Computed values

| formula | symmetry | functional | result | observed |
|---|---|---|---|---|
| NdIr4B4 | P4_2/n, #86 | r²SCAN | average volume per atom 13 A^3/atom | volume = 12.81 Å³/atom (diffraction) |
| TiWFe4Al2 | I4_1/amd, #141 | HSE06 | K_HSE06 245 GPa; shear modulus calculated with the HSE06 hybrid functional 184 GPa; elastic modulus E at the HSE06 level 441 GPa | - |